Computed values

Compound	Symmetry	Case	Theory	Remark	Result	observed
CsK2Br3	P-3m1	-	HSE06	doubtful: it includes the strain energy of another functional's geometry	formation enthalpy -1.93 eV/atom	-
ordered Al2Se0.5S2.5	P1	-	LDA	doubtful: it includes the strain energy of another functional's geometry	energy relative to the composition-weighted average of Al2Se3 and Al2S3 in their Cc forms 2.316 meV per atom	-
zinc-blende AlAs	F-43m	-0.75% biaxial strain in the (110) plane	HSE06	-	calculated energy band gap 2.01 eV	unstrained AlAs (F-43m): band gap 2.16 eV (298 K)
zincblende InP	-	-	r²SCAN	-	V/N 25.7 A^3/atom	volume 25.41 Å³/atom (diffraction)
SrCoF6 (strontium cobalt fluoride)	R-3m	-	PBEsol	doubtful	formation enthalpy -2.55 eV/atom	-
SnPtS2SeTe	Cm	-	HSE06+D3(BJ)	-	calculated energy band gap 0.17 eV	-
PbCd2SSe2	P-3m1	-	PBEsol	without LO-TO splitting	maximum zone-center phonon frequency (no LO-TO splitting) 211 cm^-1	-
In4NPAs2	R3m	-1% uniaxial strain along [1-100]	HISS	-	calculated energy band gap 0.00 eV	-
ZrMo4VN6 (zirconium molybdenum vanadium nitride)	R3	-	PET-OMat-S (machine-learned potential)	-	GH 148.4 GPa; E_VRH 383.2 GPa; c11 494.9 GPa; c12 219.9 GPa; c13 196.7 GPa; c33 532.8 GPa	-
HfRu4VN6	P3m1	-	PBEsol	without LO-TO splitting	maximum zone-center phonon frequency (no LO-TO splitting) 637 cm^-1	-
Na2ZnSiS4	I-4	-	mBEEF	-	formation enthalpy -1.11 eV/atom	-
W3Cu2 intermetallic	I4/mmm	-	PBEsol	-	electronic density of states near the Fermi level (within about 0.2 eV) 0.700 states/eV per atom; GH 87.42 GPa; E_VRH 235.0 GPa; c11 328.0 GPa; c12 227.1 GPa; c13 196.5 GPa	-
Ag8SF6	R-3	+1.5% biaxial strain in the (10-10) plane, other dimensions held	PBEsol	-	softest optical mode frequency at q = 0 (negative if unstable) 33.21 cm^-1	-
WPtNi2 intermetallic	I-4m2	-	PET-OMat-S (machine-learned potential)	-	softest optical mode frequency at q = 0 (negative if unstable) 129.6 cm^-1	-
Ti2Pt2GaSb (titanium platinum gallium antimonide)	I-42d	-	PBEsol	-	softest optical mode frequency at q = 0 (negative if unstable) 92.69 cm^-1	-
Ba2CN2Cl2	C2/m	-	PBEsol	-	V/N 24.0 A^3/atom	-